First-principles data

- As4MgSn2Zn (I-4, tetragonal): r2SCAN+rVV10 volume 26.1 Å³ per atom
- 4H-BaRhO3 (P63/mmc): r²SCAN volume 13.8 Å³ per atom [observed: volume 13.78 Å³/atom (diffraction)]